Computed values

SnSi$_{5}$C$_{6}$ [P3m1], indium on the tin site (In$_\text{Sn}$), 1 in 4; GGA-PBEsol; a 3.149 Å; unit cell dimension c 15.65 Å; doped-site bond distance d$_{avg}$, averaged over the 4 nearest neighbours 2.125 Å; change in cell volume per atom -0.192 %
Pb$_{4}$SnTeS$_{4}$ [Cm]; GGA-PBEsol; E$_{form}$ -0.48 eV per atom
TaNbC [P3m1]; GGA-PBE; E$_{form}$ -0.61 eV per atom
BiNbS$_{2}$Se$_{2}$ [Pm], nanosheet, 1 layer; PBE+D3(BJ); ionization energy 5.53 eV
ZrTa$_{2}$C$_{3}$ [Immm]; GGA-PBE; E$_{form}$ -0.76 eV per atom
InGaP$_{6}$O$_{18}$ [P1]; LDA (remark: doubtful: it includes the strain energy of another functional's geometry); mixing enthalpy with respect to Cc InP$_{3}$O$_{9}$ and Cc GaP$_{3}$O$_{9}$ 0.739 meV per atom
(010) ZnAuGe$_{2}$ surface [Pmn2$_{1}$], 13.0 Å film; GGA-PBE; surface energy γ 0.41 J/m²
(110) AgCuIn$_{6}$ surface [C2/m], 11.7 Å film; GGA-PBE; electronic DOS in a window of about ±0.2 eV centered on the Fermi energy 0.425 states/eV per atom
cubic La2O3 [Ia-3], Ti substituting for La (site 2 of 2), 1 in 16; SevenNet-l3i5 (machine-learned potential); substitution energy 2.14 eV
(11$\bar{2}$0) CSi$_{3}$ surface [P3m1], 10.1 Å film; GGA-PBE (remark: doubtful: it includes the strain energy of another functional's geometry); surface energy γ 0.51 J/m²
InGaS$_{2}$ [R3m], nanosheet, 1 layer; LDA (remark: doubtful); ionization energy 6.55 eV
Pt$_{2}$SiGe [Pmc2$_{1}$]; r²SCAN (remark: doubtful: it includes the strain energy of another functional's geometry); E$_{form}$ -0.57 eV per atom
Na$_{4}$SnO$_{4}$ [P$\bar{1}$], neutral tin vacancy (V$_\text{Sn}$), 36-atom cell; GGA-PBEsol; average displacement of first-nearest-neighbor atoms away from the defect site 0.237 Å; maximum displacement of a host atom from its unrelaxed position 0.439 Å
Al$_{4}$PAs$_{3}$ [Pmm2], germanium on the phosphorus site (Ge$_\text{P}$), under -2.4% of biaxial strain in the (001) plane, 1 in 4; r²SCAN (remark: doubtful: it includes the strain energy of another functional's geometry); substitution energy 2.55 eV
TaMoC2 [P-6m2], (11-20) surface, 5.9 Å film; GGA-PBEsol; work function 4.20 eV
CdHgZnTe$_{3}$, film, in (010) orientation,, about 9 Å thick ({100} on the underlying tetragonal axes); GGA-PBE; ionization energy 5.12 eV
Pt$_{2}$SSe$_{2}$Te [P3m1], nanosheet, 2 layers; PBE+D3(BJ) (remark: doubtful); work function 5.03 eV
TiMoCu$_{2}$ [Pmn2$_{1}$]; PET-OMat-S (machine-learned potential); E$_{form}$ 0.15 eV per atom
Cs5AgSeS2 [Cm]; GGA-PBEsol; average electron effective mass 0.33 m0
Fe$_{3}$Ag [Pm$\bar{3}$m]; AM05; electronic DOS in a window of about ±0.4 eV centered on the Fermi energy 0.989 states/eV per atom; spin polarization ratio near the Fermi energy -55.59 %; highest spin moment of any atom 2.552 μB
(110) NiCoAl surface [F$\bar{4}$3m], 3.9 Å film; GGA-PBE; work function 4.44 eV
MgZn3O4 [Amm2]; MACE-MPA-0 (machine-learned potential); V/N 12.9 Å³ per atom
(0001) beta-Sn$_{3}$N$_{4}$ surface [P6$_{3}$/m], 6.9 Å film; PBE+D3(BJ); electron affinity 4.97 eV
PbSb2O3S3 [Cm], neutral O vacancy (site 1 of 2), 27-atom cell, from the pure elements; MACE-MPA-0 (machine-learned potential); defect formation enthalpy ΔH$_{f}$ 2.43 eV
(11$\bar{2}$0) NaBiSSe surface [R3m], 4.1 Å film; GGA-PBEsol; surface energy γ 0.32 J/m²
WMo$_{3}$Se$_{8}$ [Pmm2], neutral molybdenum on the selenium site (Mo$_\text{Se}$) (site 4 of 4), 24-atom cell, from the pure elements; GGA-PBEsol (remark: doubtful: it includes the strain energy of another functional's geometry); defect formation enthalpy ΔH$_{f}$ 5.11 eV
BiSbSeTe$_{2}$ [R3m], nanosheet, 3 layers; PBEsol+D3(BJ) (remark: doubtful); ionization energy 4.82 eV
Y$_{2}$O$_{3}$ [R$\bar{3}$c]; GGA-PBEsol; bulk elastic modulus 147 GPa [expt.: Y2O3 (C-type cubic bixbyite, Ia-3): bulk modulus 147 GPa (powder, high-pressure XRD)]
MgZnO2 [Cm], neutral O vacancy (site 2 of 8), 32-atom cell, from the pure elements; SevenNet-l3i5 (machine-learned potential); defect formation enthalpy ΔH$_{f}$ 5.79 eV
(11$\bar{2}$0) Al$_{2}$GaP$_{2}$As surface [P3m1], 3.9 Å film; HSE06@PBE; electron affinity 3.41 eV
WMoSe$_{4}$ [Cm], nanosheet, 1 layer; HSE06@PBE; calculated E$_{gap}$ 1.96 eV [expt.: Mo0.5W0.5Se2 (monolayer, P63/mmc): optical gap 1.57 eV (monolayer, 300 K, photoluminescence)]
hexagonal delafossite ScCuO$_{2}$; GGA-PBEsol; a 3.203 Å; unit cell dimension c 11.28 Å [expt.: a = 3.216, c = 11.409 Å (11 K, diffraction)]